DFT-PBEsol predicts that Pd4Ag5(001) [I4/mmm] (film thickness 7.9 Å) (remark: doubtful) has a density of states within about 0.2 eV of the Fermi level of 0.635 states/eV per atom. PBEsol+DMFT predicts that CoPt(001) [I4_1/amd] (film thickness 9.4 Å) has a largest lasting moment of a d shell in the paramagnet of 1.725 μB, a largest instantaneous moment of a d shell of 1.956 μB and a mass enhancement of the quasiparticles of 3.339. DFT-PBEsol predicts that VCo3 [P6_3/mmc] has a density of states within about 0.4 eV of the Fermi level of 1.020 states/eV per atom. DFT (LDA) predicts that Co3Al4(0001) [R-3m] (film thickness 6.4 Å) has a calculated band gap of 0.0 eV. DFT-r2SCAN gives the V_Ti^{×} defect (site 3 of 3) in ZrTi3C2S2 [P3m1] (32 atoms/cell) a density of states within about 0.4 eV of the Fermi level of 0.320 states/eV per atom. DFT-r2SCAN gives AuAgIn4 [P4/mmm] a density of states within about 0.4 eV of the Fermi level of 0.322 states/eV per atom. DFT-r2SCAN gives the Bi_i^{×} defect in Pd8In2Bi [P4/mmm] (33 atoms/cell) a largest shift of a host atom of 2.660 Å. DFT-HSE06 gives the N_C defect (next to 3 Hf and 3 Zr) in Hf2Zr2C3 [P-1] (sublattice concentration 1/12) (remark: doubtful: it includes the strain energy of another functional's geometry) a substitution energy of -1.8 eV. OFR2 predicts that the Zr_Y defect (6-fold site) in Y8CP3Se3 [R-3m] (sublattice concentration 1/16) has a density of states within about 0.4 eV of the Fermi level of 0.485 states/eV per atom. PET-MAD-S 1.6 (machine-learned potential) predicts that the Al_Ge defect in SrPt4Ge12 [Im-3] (sublattice concentration 1/24) has a substitution energy of -0.1 eV. DFT-HSE06 gives the Rh_Ir defect (next to 12 Ir) in Ir3Cu [P4/mmm] (16.7% Rh doping) a density of states within about 0.4 eV of the Fermi level of 0.644 states/eV per atom. DFT-PBEsol gives wurtzite boron monophosphide(10-10) (film thickness 16.5 Å) an electron affinity of 4.5 eV. DFT-r2SCAN predicts that TeO2 [Ima2] has a volume of 17 Å³ per atom. In experiments on TeO2 (P41212), the volume is 14.70 Å³/atom (diffraction). DFT-HSE06 predicts that Nb3Ge2(100) [P4/mbm] (film thickness 13.6 Å) has a work function of 4.2 eV. MACE-MPA-0 (machine-learned potential) gives ZrPtSi2(001) [Cmcm] (film thickness 3.9 Å) a surface energy of 1.4 J/m². r2SCAN+D3(BJ)-ATM predicts that the N_P defect (site 1 of 5) in Ga5AlP5As [P3m1] (sublattice concentration 1/15) has a substitution energy of 1.0 eV.